Volume, by material and method

C4H12N4O6 (C2/c)
- experiment: 8.91 Å³/atom (273 K, diffraction)
- calculated, r2SCAN+rVV10: 8.28 Å³/atom

NaC3H10P2O7N·H2O (P-1)
- experiment: 8.98 Å³/atom (120 K, diffraction)
- calculated, r2SCAN+rVV10: 8.77 Å³/atom

NiAs-type CoSb (P63/mmc)
- experiment: 17.03 Å³/atom (diffraction)
- calculated, LDA: 15.73 Å³/atom
- calculated, PBE: 16.93 Å³/atom
- calculated, r2SCAN: 16.52 Å³/atom

C14H22I2N2O4PtS2 (P-1)
- experiment: 11.92 Å³/atom (293 K, diffraction)
- calculated, r2SCAN+rVV10: 11.26 Å³/atom

NaCHN4·H2O (Pmma)
- experiment: 10.64 Å³/atom (diffraction)
- calculated, rev-vdW-DF2: 10.27 Å³/atom
- calculated, r2SCAN+rVV10: 10.03 Å³/atom
- calculated, r2SCAN+D3(BJ): 9.94 Å³/atom

C4H8N6 (P21/c)
- experiment: 9.26 Å³/atom (153 K, diffraction)
- experiment: 9.19 Å³/atom (93 K, diffraction)
- calculated, r2SCAN+rVV10: 8.76 Å³/atom

C9H7Cl2NO (P-1)
- experiment: 11.11 Å³/atom (183 K, diffraction)
- calculated, r2SCAN+rVV10: 10.59 Å³/atom

W2O4(PO4) (P212121)
- experiment: 13.69 Å³/atom (diffraction)
- calculated, r2SCAN: 13.92 Å³/atom
- calculated, r2SCAN+rVV10: 13.66 Å³/atom
- calculated, r2SCAN+U: 13.87 Å³/atom